First-principles data

According to r2SCAN+rVV10, Nb2O2BrF5 [P1] has a V/N of 16.2 Å³ per atom.
At the r²SCAN level, Ba2RhH5 [Pmn21] shows a magnetic moment of 0.00 μ_B/atom.
According to r2SCANh, CsLi3TiS4 [P-43m] has a calculated bandgap of 3.84 eV.
According to r2SCAN+rVV10, Rb3CuCl5 [C2/c] (remark: the magnetic order is undecided) has a magnetic moment of 0.11 μ_B/atom.
According to r2SCAN+rVV10, orthorhombic KMgCl3 has a calculated bandgap of 5.68 eV.
According to r2SCANh, Cs2Hf4O9 [P21/m] has a calculated smallest valence-to-conduction band separation at the same k-point of 5.38 eV, a bandgap calculated with spin–orbit coupling (SOC) of 5.30 eV, a calculated density of 6.97 g/cm^3 and an energy relative to competing phases of 19 meV per atom.
According to r²SCAN, K2LiScH6 [Fm-3m] (NSP calculation) has a calculated density of 1.62 g/cm^3 and a cohesive energy E_c of 2.52 eV per atom.
At the r2SCANh level, CuCd2GaSe4 [I-42m] shows a V/N of 25.1 Å³ per atom.
At the DD-r2SCANH with spin-orbit coupling level, ScIrS3 [Pnma] shows a calculated bandgap of 1.38 eV.
According to r²SCAN, Ag2BaGeSe4 [I222] has a V/N of 27.1 Å³ per atom. Experiment gives it a volume of 26.44 Å³/atom (diffraction).
At the r2SCAN+U level, CeYSc2O6 [P21/m] shows a calculated smallest valence-to-conduction band separation at the same k-point of 1.89 eV.
At the r²SCAN level, Ba3Pb2O7 [I4/mmm] shows a magnetic moment of 0.00 μ_B/atom.